First-principles data

1. Li5MgSnSb (R3m): DFT-HSE06 calculated direct band gap 1.24 eV
2. GaRbS2 (C2/c): DFT-PBE calculated direct band gap 2.93 eV
3. SrHfO3 (Imma): DFT-HSE06 calculated direct band gap 5.72 eV [experimental value: SrHfO3 (Pnma): band gap 6.1 eV (film, spectroscopic ellipsometry)]
4. PdCs4IBr (I212121): DFT-HSE06 calculated direct band gap 1.71 eV
5. Cs2AgCl4 (Cmce): HSEsol calculated direct band gap 1.34 eV, ρ_calc 3.77 g cm⁻³, formation energy ΔEcp relative to the most competing phases -5 meV/atom
6. Ag2K2SiS4 (Ibam): r2SCAN+rVV10 calculated direct band gap 2.14 eV
7. Li2TiF6 (lithium hexafluorotitanate) (P-31m): DFT-HSE06 calculated direct band gap 6.98 eV
8. double perovskite IrLa2LiO6: DFT-r2SCAN calculated direct band gap 0.41 eV
9. Hg3BiSe4Br (P63mc): DFT-HSE06 calculated direct band gap 2.06 eV
10. MnNaHO (Cc): DFT-r2SCAN calculated direct band gap 1.53 eV
11. PbFCl-type samarium oxide chloride: DFT-HSE06 (remark: 4f levels left out) calculated direct band gap 6.16 eV
12. EuNaBO3 (C2/c): DFT-r2SCAN calculated direct band gap 0.25 eV